Simulation summary

When MgSnO2 (Pmmn) is calculated with HSE06@PBE, the calculated lowest direct band-gap energy E_dir is 2.818 eV. When BaBrHSe (P63mc, No. 186) is calculated with DFT-PBEsol, the average volume per atom is 29.4 Å3/atom. When Pb2FeTaO6 (P4/mmm) (-3.6% biaxial strain in the (110) plane, other dimensions held) is calculated with r²SCAN+SOC (remark: not the ground state), the DOS near EF (about ±0.2 eV) is 0.107 states/eV per atom, the largest local spin magnetic moment μ_spin is 3.992 μ_B and the maximum absolute local orbital moment is 0.027 μ_B. As measured, unstrained Pb2FeTaO6 (alloy, R3m) has an ordered moment of 3.08 μB (for Fe, 10 K, neutron powder diffraction). When TaSn2PtS8 (P2/m) is calculated with LDA (VWN), the DOS near EF (about ±0.4 eV) is 0.242 states/eV per atom. When Bi2Sb6Sn3 (R3m, No. 160) is calculated with DFT-PBEsol, the average volume per atom is 29.8 Å3/atom. When AlF6K2 (P-3m1, No. 164) (at 15 gigapascals) is calculated with DFT-r2SCAN, the volume change is -19.69 %. When CdMg2O4Zn (P3m1, No. 156) ((0001) plane strained biaxially by +2.4%, remaining dimensions unchanged) is calculated with rSCAN, the hole eff. mass (directional harmonic avg.) is 1.052 m0. When As3B4P (P-43m, No. 215) is calculated with DFT-r2SCAN, the lattice parameter along the a axis is 4.722 angstrom, the mass density is 4.716 g/cc and the average nearest-neighbor distance is 2.018 angstrom. When B2Br3I3 (Pm, No. 6) (at 4 gigapascals) is calculated with HSE06+D3, the lattice parameter along the a axis is 6.247 angstrom, the lattice constant b is 6.418 angstrom, the lattice parameter c is 6.375 angstrom, the mass density is 4.782 g/cc, the average nearest-neighbor distance is 1.962 angstrom and the distance from iodine to the closest atom in its first coordination shell is 2.084 angstrom. When Re2S7TeTi2 (Pm, No. 6) is calculated with rev-vdW-DF2, the DOS near EF (about ±0.4 eV) is 0.318 states/eV per atom. When AgAlSr (P-62m, No. 189) (fixed SrAgIn cell) is calculated with DFT-r2SCAN, the average nearest-neighbor distance is 3.053 angstrom and the average nearest-neighbor distance at the 12-coordinate Al site is 3.318 angstrom. When CrPt5 (P4/mmm) is calculated with DFT-PBEsol (remark: doubtful: the average over energy may be far from the value at the Fermi level itself, and can even change the other way), the DOS near EF (about ±0.2 eV) is 1.239 states/eV per atom. We ran r²SCAN+D3(BJ) on alpha-krypton difluoride (I4/mmm, No. 139) (at 2 gigapascals) and found that its average volume per atom is 16.4 Å3/atom. We ran DFT-HSE06 on IrInS4 (P2/m) (on the lattice of IrAuS4) and found that its calculated lowest direct band-gap energy E_dir is 1.488 eV. We ran DFT-r2SCAN on HgMg2Se4Zn (R3m, No. 160) and found that its electron effective mass m* is 0.13 m0. When CoMnY (Pmma, No. 51) is calculated with DFT-PBEsol, the formation enthalpy is 0.01 eV atom⁻¹. We ran r²SCAN+rVV10 on C18H19F2FeN6O3S2 (Cc, No. 9) (remark: doubtful: the run may have ended in a false, metastable or unconverged electronic or spin state) and found that its Hill shear modulus is 6.08 GPa, its Hill-averaged Young's modulus is 16.28 GPa and its largest local spin magnetic moment μ_spin is 3.820 μ_B. When Mg2O8Sb2Sr (R-3, No. 148) is calculated with DFT-r2SCAN, the average volume per atom is 13.3 Å3/atom. We ran HSE12s+SOC on Cu2La2O5 (Pbam, No. 55) (+1.2% (001) biaxial strain) and found that its DOS near EF (about ±0.4 eV) is 0.188 states/eV per atom. We ran DFT-PBEsol on Nb2MnSe4 (C2/m) (no spin) and found that its average volume per atom is 17.7 Å3/atom. We ran WC on hexagonal dinickel silicide (remark: doubtful: it includes the strain energy of another functional's geometry) and found that its formation enthalpy is -0.58 eV atom⁻¹. Experimentally, Ni2Si (Pnma) has a formation enthalpy of -140.7 kJ/mol (298 K). When Co4TaZr3 (Pmmm, No. 47) is calculated with BEEF-vdW (remark: doubtful: it includes the strain energy of another functional's geometry), the formation enthalpy is -0.22 eV atom⁻¹. We ran DFT-PBEsol on CuHfRu2 (P4/mmm, No. 123) and found that its elastic Debye temperature θD is 369.4 K. We ran DFT-PBEsol on Ni3SbSn2 (Cmcm, No. 63) and found that its DOS near EF (about ±0.4 eV) is 0.474 states/eV per atom.